Computed values

| compound | symmetry | system | expt. | functional | remark | volume [Å³ per atom] |
|---|---|---|---|---|---|---|
| NiMgS<sub>2</sub> | P-4m2 | - | - | r2SCAN+rVV10 | - | 18.4 |
| CdZn<sub>2</sub>S<sub>2</sub>Te | Imm2 | - | - | r2SCAN | - | 24.2 |
| Ge3Sn2S5Se5 | P3m1 | - | - | HSE06+D3(BJ) | - | 21.3 |
| InGa<sub>2</sub>P<sub>2</sub>As | I-4m2 | - | - | PET-MAD-S 1.6 (machine-learned potential) | - | 22.9 |
| Rh<sub>2</sub>In<sub>3</sub>Sn | Fmm2 | - | - | MACE-MPA-0 (machine-learned potential) | - | 20.3 |
| ZnLi2GeS2Se2 | #5 | - | - | PET-OMAD-S (machine-learned potential) | - | 20.9 |
| Hf<sub>5</sub>Mo | Cmmm | - | - | BEEF-vdW | - | 21.2 |
| HfS (hafnium monosulfide) | P6<sub>3</sub>/mmc | - | - | PBEsol | - | 16.5 |
| TaNb | P2<sub>1</sub>/m | - | - | optB86b-vdW | - | 17.8 |
| Li<sub>2</sub>CdSnS<sub>4</sub> | I-42m | - | Li2CdSnS4 (Pmn21): volume = 22.48 Å³/atom (296 K, diffraction) | r2SCAN | - | 22.7 |
| SnGe | F-43m | -2.25% biaxial strain in the (110) plane | - | PBEsol | - | 27.7 |
| Na3TeF | Pm-3m | - | - | r2SCAN | - | 20.3 |
| MgO<sub>2</sub> (magnesium peroxide) | Pa-3 | ε<sub>biax</sub> = -2% in the (001) plane | - | AM05 | - | 9.4 |
| YCu2Sn | Fm-3m | - | - | r2SCAN-L | - | 18.1 |
| ZnSiP2 | Cm | - | - | vdW-DF2 | - | 20.8 |
| K<sub>2</sub>Al<sub>2</sub>Se<sub>3</sub>S | P1 | - | - | PBEsol | - | 32.5 |
| AgCuHgPbTe4 | I-4 | - | - | HSE06 | - | 32.9 |
| InGaZnO<sub>4</sub> (IGZO) | R3m | ε<sub>biax</sub> = +1% in the (10-10) plane | - | SOGGA11 | - | 12.2 |
| MoRh | P2<sub>1</sub>/m | - | - | optB86b-vdW | - | 14.5 |
| FeNi3Al4 | P4/mmm | +1.2% biaxial strain in the (100) plane | - | EAM (force field) | - | 13.4 |
| Ta3In | P4/mmm | -1.2% biaxial strain in the (100) plane | - | HSE06 | - | 18.5 |
| Al<sub>2</sub>In<sub>2</sub>PAsSb<sub>2</sub> | Fmm2 | under uniaxial strain of -1% in the [100] direction | - | HSE06 | - | 27.8 |
| Ag<sub>4</sub>Pt<sub>2</sub>InAl | P-6m2 | - | - | SG4 | - | 17.7 |
| 2H-WTe2 | P63/mmc | - | - | LDA | - | 24.2 |
| Ba<sub>2</sub>SrO<sub>3</sub> | Cmcm | at a pressure of 4.5 GPa | - | r2SCAN | - | 18.3 |
| hcp aluminum | P6<sub>3</sub>/mmc | under uniaxial strain of +0.8% in the [0001] direction | unstrained Al (Fm-3m): volume = 16.60 Å³/atom (diffraction) | HSE06 | - | 16.5 |
| Cd<sub>3</sub>SSe<sub>2</sub> | P3m1 | - | - | WC | - | 26.7 |
| RuCuBi2O6 | R3 | at 6 GPa | - | PET-OMat-S (machine-learned potential) | not the ground state | 12.3 |
| K<sub>3</sub>In<sub>2</sub>Cl<sub>5</sub> | I4/mmm | - | - | PET-OMat-S (machine-learned potential) | - | 33.0 |
| Li<sub>2</sub>PtGa | F-43m | - | volume = 13.97 Å³/atom (diffraction) | optB88-vdW | - | 14.1 |
| Sr<sub>2</sub>Ge<sub>4</sub>Te<sub>5</sub>S | C2/m | - | - | LDA | - | 27.5 |
| MgIr<sub>2</sub>Sn<sub>2</sub> | P-3m1 | ε<sub>biax</sub> = +1.5% in the (11-20) plane | - | HISS+SOC | - | 18.7 |